How well do first-principles methods describe Cs2AgF4 (Cmce)?

Net moment
- measured: 0.1286 μB (saturation moment per atom, saturation magnetization)
- measured: 0.1143 μB (saturation moment per atom, K2NiF4-type layered perovskite, powder, 5 K, field-magnetization scan)
- calculated, r²SCAN+rVV10: 0.143 μB/atom
- calculated, r²SCAN+D3: 0.143 μB/atom
- calculated, HSEsol: 0.143 μB/atom
- calculated, PBE0: 0.143 μB/atom
- calculated, r²SCAN+D4: 0.143 μB/atom
- calculated, RPBE: 0.143 μB/atom
- calculated, LAK: 0.143 μB/atom
- calculated, DFT-r2SCAN: 0.143 μB/atom
- calculated, DFT-PBE: 0.143 μB/atom
- calculated, SCAN: 0.143 μB/atom
- calculated, DFT-HSE06: 0.143 μB/atom
- calculated, DFT (LDA): 0 μB/atom
- calculated, BEEF-vdW: 0.143 μB/atom
- calculated, revPBE: 0.143 μB/atom

Curie temperature
- measured: 15 K (roughly, by SQUID magnetometry, on a powder)
- calculated, DFT-r2SCAN: 16 K

Curie-Weiss temperature
- measured: 30 K (from the paramagnetic susceptibility)
- calculated, DFT-r2SCAN: 82 K